## WMo2ReS8 (#8), sheet, 1L nanosheet
rev-vdW-DF2 results
cleavage energy Ecl: 0.4 J/m^2

## YRu4P2 (#136)
PET-MAD-S 1.6 (machine-learned potential) results
incompressibility: 185 GPa

## Mn5FeCo4 (#123)
MEAM (force field) results
remark: without LO-TO splitting
maximum zone-center phonon frequency (no LO-TO splitting): 247 cm⁻¹

## MoVS4 (#8)
HSE06+D3(BJ) results
DOS within ~0.2 eV of EF: 0.299 states/eV per atom

## UAsS (P4/nmm), (001) surface, 7.9 Å film
PBEsol results
E_surf: 0.8 J/m^2

## NbRu3Ge2 (P4/mmm), (101) surface, 5.7 Å film
r²SCAN results
E_vac − EF: 4.4 eV

## Co3Cu3S8 (R-3m), Ni substituting for Cu (6-fold site), 1 in 6
LDA results
DOS within ~0.4 eV of EF: 0.529 states/eV per atom

## SrSnSeS (Cm)
PET-OMAD-S (machine-learned potential) results
volume: 27 A^3/atom

## Si3C4 (#44), B on the C site (site 6 of 8), dopant: B, 6.25%
GFN1-xTB (tight binding) results
DOS within ~0.4 eV of EF: 0.040 states/eV per atom

## K2S2O5 (#11), neutral K vacancy (site 2 of 2), 36-atom simulation cell
TASK results
net spin magnetic moment per cell: 1 μB
maximum site-projected spin moment: 0.068 μB

## HgTeO3 (P-1), Cd substituting for Hg (5-fold site), 1 in 8
r²SCAN results
remark: doubtful: the cell isn't fully relaxed
energy of substitution: -2.0 eV

## La2Ni2GeSi (#99), In on the Si site, on 1 of 4 sublattice sites
r2SCAN+rVV10 results
DOS within ~0.4 eV of EF: 0.739 states/eV per atom

## SrRhZnIn (#160), neutral In on the Zn site, 32-atom simulation cell
r²SCAN results
remark: doubtful: the average over energy may be far from the value at the Fermi level itself, and can even change the other way
DOS within ~0.4 eV of EF: 0.521 states/eV per atom

## TiMoS2Se2 (#156), neutral Mo vacancy, 24-atom simulation cell
r2SCAN+D3(BJ) results
remark: doubtful: the cell, or its vacuum, may be too small for this result
average displacement of first-nearest-neighbor atoms away from the defect site: 0.052 Å
maximum change in position of a host atom: 0.485 Å

## MgIrP (#189)
SevenNet-l3i5 (machine-learned potential) results
remark: doubtful: it relaxed to a cell whose proportions differ from the given one's by over 8%
second-order elastic constant C11: 255.4 GPa
second-order elastic constant C12: 135.0 GPa
second-order elastic constant C13: 122.2 GPa
second-order elastic constant C33: 185.0 GPa
second-order elastic constant C44: -40.33 GPa

## Ag2Zn3Ga2 (C2/m), (100) surface, 17.3 Å film
TM results
DOS within ~0.2 eV of EF: 0.319 states/eV per atom

## ZrTaSi2C4 (#1)
r²SCAN results
DOS within ~0.4 eV of EF: 0.238 states/eV per atom
ΔE_mix vs. Cm TaSiC2 and Cm ZrSiC2: -8.691 meV per atom

## (110)-oriented VW8 surface (#139), 13.3 Å thick film
r²SCAN results
E_vac − EF: 4.8 eV

## (100)-oriented Ga2Al3As3Sb2 surface (#44), 4.1 Å thick film
HSE06 results
calculated minimum direct band gap: 1.655 eV

## Tl5BiTe4 (C2/m), (110) surface, 8.8 Å film
r²SCAN results
electron affinity (EA): 3.4 eV

## L12 titanium trialuminide, Bi on the Ti site, on 1 of 8 sublattice sites
r²SCAN results
energy of substitution: 4.7 eV

## Rb4AuBr3 (#65), neutral Br vacancy (site 1 of 2), 32-atom simulation cell
PBEsol results
net spin magnetic moment per cell: 1 μB
maximum site-projected spin moment: 0.024 μB

## MnFe4PtNi4 (P4mm), (110) surface, 3.6 Å film
r²SCAN results
DOS within ~0.2 eV of EF: 0.674 states/eV per atom
degree of spin polarisation around EF: -65.80 %
maximum site-projected spin moment: 4.296 μB

## LaPdNi3B (#191), neutral La vacancy (6-fold site), 36-atom simulation cell
r²SCAN results
average displacement of first-nearest-neighbor atoms away from the defect site: -0.078 Å
maximum change in position of a host atom: 1.413 Å

## Cd4ZnSTe4 (#160)
PBEsol results
volume: 31 A^3/atom

## Ta2V2C3 (#2), Nb on the Ta site, on 1 of 10 sublattice sites
HSE06 results
energy of substitution: 0.1 eV

## Fr2NiO2 (#139), F on the O site, on 1 of 10 sublattice sites
HSE06 results
remark: doubtful
calculated largest Eg near the Fermi energy: 2.508 eV

## chalcopyrite cadmium silicon arsenide
r2SCAN+D3(BJ)-ATM results
calculated largest Eg near the Fermi energy: 1.088 eV
calculated HOMO-LUMO energy gap ΔEHL: 1.088 eV
experiment: band gap = 1.55 eV

## CdHg2S2Se (C2), Cl substituting for Se, 1 in 4
rVV10 results
calculated HOMO-LUMO energy gap ΔEHL: 0.000 eV

## Pd3AuZn4 (P4/mmm), Hg substituting for Au, 1 in 4
r²SCAN results
energy of substitution: 0.8 eV

## (010)-oriented TiRu3Al2 surface (#65), 12.7 Å thick film
LDA results
remark: doubtful: it includes the strain energy of another functional's geometry
E_surf: 2.5 J/m^2

## chalcopyrite silver gallium sulfide (#122), Te on the Ag site, dopant: Te, 25%
r²SCAN results
net spin magnetic moment per cell: 1 μB
maximum site-projected spin moment: 0.377 μB